First-principles data

ZnHgCd2SeS3 [Pmm2, no. 25] | DFT (r2SCAN) | harmonic mean of the directional hole effective masses 0.279 m₀ | maximum phonon frequency at Γ (simulation cell) 297.7 1/cm | excess enthalpy over a mechanical mixture of Pmm2 Cd2HgZnSe4 and Pmm2 Cd2HgZnS4 5.933 meV per atom
FeAlO4 [P21/c], on the lattice of RuAlO4 | PBEsol+DMFT | computed band-gap energy 0.65 eV
rock-salt YN [Fm-3m], +3.6% shear strain between [001] and [110] | MACE-MPA-0 (machine-learned potential) (remark: without LO-TO splitting) | ω_max(Γ) 201 1/cm
AlBN2 [R3m, no. 160], uniaxial strain ε = +0.8% along [0001] | DFT (r2SCAN) | mean atomic volume 8.2 Å^3/atom
zinc peroxide [Pa-3, no. 205], -3% biaxial strain parallel to (001) | DD-r²SCANH | computed band-gap energy 5.72 eV; vs lab value: ZnO2 (Pa-3): band gap 4.6 eV (nanostructure, optical absorption)
AlGaAu3Sb5 [R3m, no. 160], at the lattice parameters of In3GaAlSb5 | r²SCAN+SOC | DOS near E_F (about ±0.2 eV) 0.592 states/eV per atom
Nb2MgS6 [C2/m, no. 12] | DFT (r2SCAN) | mean atomic volume 26.0 Å^3/atom
Al4FeMn3 [P4/mmm, no. 123], +1.5% biaxial strain parallel to (110) | DFT-PBEsol | net spin moment 0.76 μB per atom
PdK2Cl3Br [Amm2, no. 38] | vdW-DF-cx | maximum phonon frequency at Γ (simulation cell) 324.3 1/cm
Sr3BaSbBr5 [Imm2, no. 44], -1.6% biaxial strain parallel to (010) | BEEF-vdW | computed lowest direct bandgap 1.433 eV
wurtzite CdSe [P63mc], +0.75% uniaxial strain along [11-20] | PET-MAD-S 1.6 (machine-learned potential) (remark: doubtful) | average lattice thermal conductivity at room temperature 7.391 W/m·K | κ_L perpendicular to c at room temperature 7.054 W/m·K | κ_ph ∥ c at room temperature 8.065 W/m·K | average lattice thermal conductivity of the isotopically pure crystal at room temperature 7.555 W/m·K; vs lab value: unstrained CdSe (P63mc): thermal conductivity 0.063 W/(cm K) (300 K); unstrained CdSe (hexagonal, point group 6mm, P63mc): thermal conductivity 6.2 W/(m K) (single crystal, in the basal plane, 293 K), thermal conductivity 6.9 W/(m K) (single crystal, along c, 293 K)
LiTiZnGa [Pmmm], on the lattice of MgTiZnGa | DFT (r2SCAN) | intrinsic resistivity at 300 K 24.1 μΩ cm
Zn2MgO3 [Imm2, no. 44] | DFT (r2SCAN) | computed lowest direct bandgap 1.981 eV; vs lab value: Zn2MgO3 (alloy, P63mc): band gap 3.99 eV (film, optical transmission)
α-strontium metasilicate, -0.8% biaxial strain parallel to (100) | r²SCAN50 | computed band-gap energy 9.69 eV
Cu2SrSiS3Se [P1, no. 1], +0.8% biaxial strain parallel to (001) | rev-vdW-DF2 | computed lowest direct bandgap 1.474 eV
ZrTi2Sr3O9 [P-3m1, no. 164] | DFT-PBEsol | lowest zone-center optical phonon frequency (negative if imaginary) -35.00 1/cm | average electronic part of the relative permittivity 5.628 | static refractive index n(0) averaged over directions 2.372 | double refraction (n_e − n_o) -0.003